TM run on NaYPo2 (R-3m, #166) finished: hole mass (harmonic mean over directions) = 0.240 m_e
hybrid DFT (HSE06) run on W2MnPtNi2 (P4mm), -0.8% biaxial strain in the (100) plane finished: net moment = 0.00 μB per atom
hybrid DFT (HSE06) run on Ti2Rh4Ni2B (I4/mmm, #139), uniaxial strain ε = +2% along [110] finished: volume = 12.5 Å³ per atom
DFT (PBEsol) run on HfSnO4 (P4/nmm, #129) finished: energy of formation = -2.57 eV per atom
TM run on Nb10Si7 (P-31m, #162) finished: theoretical band gap = 0.00 eV
MACE-MPA-0 (machine-learned potential) run on FeNiSb (P-62m, #189) (remark: not the ground state) finished: elastic constant C44 = 13.00 GPa, Poisson's ratio (Hill average) = 0.407, longitudinal speed of sound in a polycrystal = 4.091 km/s, transverse speed of sound in a polycrystal = 1.619 km/s, elastic Debye temperature = 220.3 K
DFT (LDA) run on YGa3 (Pm-3m, #221), (001) in-plane biaxial strain of -3% finished: density of states within about 0.2 eV of the Fermi level = 0.407 states/eV per atom, energy relative to the unstrained cell = 20.72 meV/atom, mean in-plane stress, positive in tension = -6.120 GPa
EAM (force field) run on Co4Pt4Ni (I4/mmm, #139) finished: bulk modulus = 221 GPa
SevenNet-0 (machine-learned potential) run on Pt3Al (Pm-3m), -1.6% biaxial strain in the (110) plane finished: volume = 15.0 Å³ per atom
HSE12 run on FeAsO4 (I41/a), at 6 GPa finished: largest spin moment on one atom = 4.280 μB [expt.: FeAsO4 (P21/c) at ambient pressure: ordered moment 4.01 μB (for Fe, 4.2 K, time-of-flight neutron powder diffraction)]
OFR2 run on BaPbO2 (P4/mmm, #123) finished: theoretical band gap = 0.61 eV
DFT (r2SCAN) run on ordered RhAl1.5In1.5 (Pmc21, #26), under an applied pressure of 4 GPa finished: lattice constant a = 7.905 Å, lattice constant b = 5.115 Å, lattice constant c = 6.996 Å, density = 7.410 g/cm³, mean distance to the nearest neighbour = 2.576 Å, shortest distance from In to its first shell of neighbours = 2.681 Å
PET-OMat-S (machine-learned potential) run on GdNiGe (P63/mmc, #194) (remark: doubtful: it relaxed to a cell whose proportions differ from the given one's by over 8%) finished: energy of formation = -0.74 eV per atom
DFT (r2SCAN) run on ZrIrCo (Imma, #74), (010) in-plane biaxial strain of -1% finished: longest distance from Co to its first shell of neighbours = 2.502 Å, strain normal to the (010) plane = 0.736 %
PBE0 run on indium fluoride (Pm-3m, #221) finished: theoretical band gap = 6.84 eV [expt.: InF3 (R-3c): band gap 8.2 eV]
DFT (LDA) run on C4H12Br4FeAs (F-43m), +3% shear strain between [001] and [110] finished: net moment = 0.23 μB per atom
rVV10 run on C8H8O2Te2 (P-1, #2), (001) in-plane biaxial strain of -1% finished: volume = 11.3 Å³ per atom
DFT (PBEsol) run on MgZn2Se2Te (P3m1) finished: mean electron mass = 0.10 electron masses
MEAM (force field) run on fcc iridium, under +4.5% shear between [110] and [001] finished: energy relative to the unstrained cell = 24.15 meV/atom, shear stress = 12.15 GPa
hybrid DFT (HSE06) run on Ce2CN2O2 (P-3m1, #164) finished: net moment = 0.29 μB per atom
HSE03 run on Sc3FeO6 (R-3, #148) (remark: not the ground state) finished: largest spin moment on one atom = 4.223 μB
DFT (r2SCAN) run on CdBAsO5 (P3121, #152) finished: mean electron mass = 0.34 electron masses
hybrid DFT (HSE06) run on Sr2Bi2O2Se3 (C2/m, #12) finished: shortest distance from Sr to its first shell of neighbours = 2.472 Å, longest distance from Sr to its first shell of neighbours = 2.493 Å
DFT (PBEsol) run on MgIrZn2O6 (R3), at 10 GPa finished: density of states within about 0.2 eV of the Fermi level = 0.587 states/eV per atom
DFT (r2SCAN) run on LaTi2FeO6 (R3, #146) finished: energy of formation = -3.02 eV per atom
r2SCAN+rVV10 run on SnTe2 (Pa-3), started as pyrite finished: lattice constant a = 7.541 Å, density = 5.791 g/cm³, mean distance to the nearest neighbour = 2.911 Å, shortest distance from Sn to another atom = 3.178 Å
DFT (PBEsol) run on Ni2MnTaO6 (R3, #146) finished: net moment = 0.40 μB per atom
SCAN run on MgAg2SnTe4 (Aem2, #39) (remark: doubtful: it includes the strain energy of another functional's geometry) finished: energy relative to the I-4 order = 4.438 meV/atom
DFT (PBEsol) run on PbHg3Te4 (I-42m) finished: elastic constant C11 = 42.56 GPa, elastic constant C12 = 35.31 GPa, elastic constant C13 = 33.70 GPa, elastic constant C33 = 44.13 GPa, elastic constant C44 = -1.80 GPa
hybrid DFT (HSE06) run on Sn3Pb3STe5 (Cm, #8), (001) in-plane biaxial strain of -2.4% finished: volume = 31.8 Å³ per atom
r2SCAN+D3(BJ) run on C7H3F2P (P21/m, #11) finished: theoretical smallest direct gap = 2.996 eV
MACE-MPA-0 (machine-learned potential) run on RhNi3Pd2 (P4/mmm, #123) finished: energy of formation = 0.03 eV per atom